Simulation summary

- Cs2AgAuCd2Se4 (C2/m, No. 12): SevenNet-0 (machine-learned potential) GH 4.85 GPa, polycrystalline Young's modulus (Hill) 12.85 GPa, highest zone-center phonon frequency of the computed cell 210.4 cm-1, enthalpy of mixing ΔH_mix from the Cmme end members CsAuCdSe2 and CsAgCdSe2 0.190 meV atom⁻¹, VRH Poisson's ratio 0.325, vL (polycrystal) 1.839 km s⁻¹
- V2NiPt2Pd (Pmm2, No. 25): SevenNet-0 (machine-learned potential) (remark: doubtful: it relaxed to a cell whose proportions differ from the given one's by over 8%) GH 47.71 GPa, polycrystalline Young's modulus (Hill) 133.1 GPa, highest zone-center phonon frequency of the computed cell 257.7 cm-1, enthalpy of mixing ΔH_mix from the Pmm2 end members V2Pt3Pd and V2Ni3Pd -20.39 meV atom⁻¹, VRH Poisson's ratio 0.395, vL (polycrystal) 4.563 km s⁻¹
- Ru3Al5 (P-6m2): PET-OMat-S (machine-learned potential) GH 34.82 GPa, polycrystalline Young's modulus (Hill) 96.76 GPa, elastic stiffness constant C11 231.2 GPa, elastic stiffness constant C12 96.68 GPa, elastic stiffness constant C13 96.68 GPa, elastic stiffness constant C33 275.6 GPa
- IrAgCu2 (P2/m, No. 10): PET-OMat-S (machine-learned potential) GH 53.03 GPa, polycrystalline Young's modulus (Hill) 143.8 GPa, VRH Poisson's ratio 0.356, vL (polycrystal) 4.336 km s⁻¹, S-wave velocity of the polycrystalline material 2.053 km s⁻¹, elastic Debye temperature θD 284.7 K
- OsAs4 (C2221, No. 20): PET-OMat-S (machine-learned potential) GH 60.31 GPa, polycrystalline Young's modulus (Hill) 153.5 GPa, VRH Poisson's ratio 0.272, vL (polycrystal) 4.827 km s⁻¹, S-wave velocity of the polycrystalline material 2.700 km s⁻¹, elastic Debye temperature θD 331.5 K
- InGaB2P4 (Amm2, No. 38): PET-MAD-S 1.6 (machine-learned potential) GH 67.74 GPa, polycrystalline Young's modulus (Hill) 167.9 GPa, VRH Poisson's ratio 0.239, HV (empirical estimate) 10.23 GPa, vL (polycrystal) 6.952 km s⁻¹, S-wave velocity of the polycrystalline material 4.070 km s⁻¹
- Ti6Ga2O (Fm-3m): PET-OMAD-S (machine-learned potential) GH 51.76 GPa, polycrystalline Young's modulus (Hill) 137.2 GPa, elastic stiffness constant C11 183.9 GPa, elastic stiffness constant C12 103.8 GPa, elastic stiffness constant C44 61.46 GPa, VRH Poisson's ratio 0.325
- W2ZnSi3 (P4mm): PET-OMat-S (machine-learned potential) GH 96.44 GPa, polycrystalline Young's modulus (Hill) 245.5 GPa, elastic stiffness constant C11 251.4 GPa, elastic stiffness constant C12 187.0 GPa, elastic stiffness constant C13 110.2 GPa, elastic stiffness constant C33 305.4 GPa
- rocksaline MgMoN2: r²SCAN GH 203.7 GPa, polycrystalline Young's modulus (Hill) 487.0 GPa, elastic stiffness constant C11 575.5 GPa, elastic stiffness constant C12 167.7 GPa, elastic stiffness constant C13 89.71 GPa
- LiCu2Rh3S6 (R-3, No. 148): PBEsol GH 16.99 GPa, polycrystalline Young's modulus (Hill) 48.61 GPa, highest zone-center phonon frequency of the computed cell 414.1 cm-1, VRH Poisson's ratio 0.431, vL (polycrystal) 4.840 km s⁻¹, S-wave velocity of the polycrystalline material 1.686 km s⁻¹
- Ba2SrZrAl2O9 (P-3m1, No. 164): MACE-MPA-0 (machine-learned potential) GH 68.41 GPa, polycrystalline Young's modulus (Hill) 176.8 GPa, elastic stiffness constant C11 238.5 GPa, elastic stiffness constant C12 96.66 GPa, elastic stiffness constant C13 94.83 GPa, elastic stiffness constant C33 230.3 GPa
- ordered In0.8Ga0.2N (Imm2, No. 44): PET-OMAD-S+D3(BJ) (machine-learned potential) GH 55.99 GPa, polycrystalline Young's modulus (Hill) 148.8 GPa, VRH Poisson's ratio 0.329, HV (empirical estimate) 8.455 GPa, vL (polycrystal) 5.628 km s⁻¹, S-wave velocity of the polycrystalline material 2.842 km s⁻¹
- SrPbCd2O2S2 (P3m1, No. 156): rVV10 GH 22.38 GPa, polycrystalline Young's modulus (Hill) 59.94 GPa, elastic stiffness constant C11 95.85 GPa, elastic stiffness constant C12 49.01 GPa, elastic stiffness constant C13 46.11 GPa
- InAlB2Sb3P (Pmm2, No. 25): PET-MAD-S 1.6 (machine-learned potential) GH 36.02 GPa, polycrystalline Young's modulus (Hill) 92.37 GPa, highest zone-center phonon frequency of the computed cell 566.5 cm-1, enthalpy of mixing ΔH_mix from the Pmm2 end members InAlB2P4 and InAlB2Sb4 33.72 meV atom⁻¹, VRH Poisson's ratio 0.282, HV (empirical estimate) 5.440 GPa
- AgGePSe (R3m, No. 160): PET-OMat-S (machine-learned potential) GH 17.28 GPa, polycrystalline Young's modulus (Hill) 46.89 GPa, elastic stiffness constant C11 65.68 GPa, elastic stiffness constant C12 37.62 GPa, elastic stiffness constant C13 47.67 GPa, elastic stiffness constant C33 119.8 GPa
- ordered Nb0.2Ta0.8 (I4/mmm, No. 139): SevenNet-0 (machine-learned potential) GH 10.67 GPa, polycrystalline Young's modulus (Hill) 31.42 GPa, elastic stiffness constant C11 224.9 GPa, elastic stiffness constant C12 178.1 GPa, elastic stiffness constant C13 178.3 GPa, elastic stiffness constant C33 226.1 GPa
- Sr3In2SnGe (Imm2, No. 44): SevenNet-l3i5 (machine-learned potential) GH 14.35 GPa, polycrystalline Young's modulus (Hill) 37.79 GPa, VRH Poisson's ratio 0.317, vL (polycrystal) 3.301 km s⁻¹, S-wave velocity of the polycrystalline material 1.709 km s⁻¹, elastic Debye temperature θD 177.5 K
- Co3Ni2 (C2/m): PET-OMat-S (machine-learned potential) GH 95.73 GPa, polycrystalline Young's modulus (Hill) 242.6 GPa, VRH Poisson's ratio 0.267, vL (polycrystal) 5.772 km s⁻¹, S-wave velocity of the polycrystalline material 3.252 km s⁻¹, elastic Debye temperature θD 487.4 K
- Sb2Se2BrCl (Cm, No. 8): PET-OMat-S+D3(BJ) (machine-learned potential) GH 11.65 GPa, polycrystalline Young's modulus (Hill) 29.73 GPa, highest zone-center phonon frequency of the computed cell 227.2 cm-1, enthalpy of mixing ΔH_mix from the P63mc end members SbSeCl and SbSeBr 1.022 meV atom⁻¹, VRH Poisson's ratio 0.276
- Mg4CdSSe4 (Imm2, No. 44): PET-OMAD-S (machine-learned potential) GH 12.72 GPa, polycrystalline Young's modulus (Hill) 35.01 GPa, VRH Poisson's ratio 0.377, vL (polycrystal) 4.230 km s⁻¹, S-wave velocity of the polycrystalline material 1.882 km s⁻¹, elastic Debye temperature θD 214.0 K
- YZr2Ni2 (I4/mmm, No. 139): MACE-MPA-0 (machine-learned potential) (remark: doubtful: it relaxed to a cell whose proportions differ from the given one's by over 8%) GH 21.69 GPa, polycrystalline Young's modulus (Hill) 60.34 GPa, elastic stiffness constant C11 106.8 GPa, elastic stiffness constant C12 82.77 GPa, elastic stiffness constant C13 83.52 GPa, elastic stiffness constant C33 118.2 GPa
- TiV5C4N2 (C2, No. 5): PET-OMAD-S (machine-learned potential) GH 172.1 GPa, polycrystalline Young's modulus (Hill) 426.8 GPa, highest zone-center phonon frequency of the computed cell 706.0 cm-1, enthalpy of mixing ΔH_mix from the Immm end members Ti3C2N and V3C2N 4.012 meV atom⁻¹, VRH Poisson's ratio 0.240, vL (polycrystal) 9.202 km s⁻¹
- RbNaPtF6 (P312, No. 149): PBEsol GH 8.91 GPa, polycrystalline Young's modulus (Hill) 23.56 GPa, elastic stiffness constant C11 36.28 GPa, elastic stiffness constant C12 19.56 GPa, elastic stiffness constant C13 16.14 GPa
- Ca6Se3Te2S (C2/m, No. 12): MACE-MPA-0 (machine-learned potential) GH 28.95 GPa, polycrystalline Young's modulus (Hill) 70.91 GPa, highest zone-center phonon frequency of the computed cell 229.1 cm-1, enthalpy of mixing ΔH_mix from the R-3m end members Ca2SeTe and Ca2SeS 17.96 meV atom⁻¹, VRH Poisson's ratio 0.225, vL (polycrystal) 4.652 km s⁻¹
- ZnMn3Te4 (R3m, No. 160): PBEsol (remark: not the ground state) GH 12.08 GPa, polycrystalline Young's modulus (Hill) 32.28 GPa, elastic stiffness constant C11 47.70 GPa, elastic stiffness constant C12 21.12 GPa, elastic stiffness constant C13 24.04 GPa, elastic stiffness constant C33 65.20 GPa
- MgLi2SiTe4 (I-42m, No. 121): PET-OMat-S (machine-learned potential) GH 13.13 GPa, polycrystalline Young's modulus (Hill) 33.96 GPa, elastic stiffness constant C11 42.83 GPa, elastic stiffness constant C12 25.56 GPa, elastic stiffness constant C13 18.76 GPa, elastic stiffness constant C33 37.40 GPa
- CoGa (R-3m, No. 166): PET-OMAD-S (machine-learned potential) GH 61.05 GPa, polycrystalline Young's modulus (Hill) 164.7 GPa, elastic stiffness constant C11 214.0 GPa, elastic stiffness constant C12 165.2 GPa, elastic stiffness constant C44 110.9 GPa, highest zone-center phonon frequency of the computed cell 256.6 cm-1
- NaAlHf2O6 (R3, No. 146): HISS+SOC GH 98.35 GPa, polycrystalline Young's modulus (Hill) 248.2 GPa, elastic stiffness constant C11 323.8 GPa, elastic stiffness constant C12 131.1 GPa, elastic stiffness constant C13 95.70 GPa, elastic stiffness constant C33 281.1 GPa
- Li2O (Fm-3m): PET-OMAD-S (machine-learned potential) GH 69.39 GPa, polycrystalline Young's modulus (Hill) 160.8 GPa, elastic stiffness constant C11 203.7 GPa, elastic stiffness constant C12 15.98 GPa, elastic stiffness constant C44 56.59 GPa, VRH Poisson's ratio 0.159; vs expt.: Young's modulus 140 GPa (ceramic), C11 202 GPa (300 K, inelastic neutron scattering), C12 21.5 GPa (300 K, inelastic neutron scattering), C44 59 GPa (300 K, inelastic neutron scattering)
- InGaAl3N5 (Imm2, No. 44): PET-OMAD-S (machine-learned potential) GH 89.92 GPa, polycrystalline Young's modulus (Hill) 230.8 GPa, VRH Poisson's ratio 0.283, HV (empirical estimate) 13.58 GPa, vL (polycrystal) 7.859 km s⁻¹, S-wave velocity of the polycrystalline material 4.322 km s⁻¹
- LaAgSeS (P3m1): SevenNet-0 (machine-learned potential) GH 15.18 GPa, polycrystalline Young's modulus (Hill) 41.29 GPa, elastic stiffness constant C11 81.78 GPa, elastic stiffness constant C12 37.22 GPa, elastic stiffness constant C13 33.14 GPa, elastic stiffness constant C33 71.95 GPa
- CdSn2As2 (R-3m, No. 166): SevenNet-0 (machine-learned potential) GH 13.53 GPa, polycrystalline Young's modulus (Hill) 36.61 GPa, elastic stiffness constant C11 59.62 GPa, elastic stiffness constant C12 33.64 GPa, elastic stiffness constant C13 31.71 GPa, elastic stiffness constant C33 59.74 GPa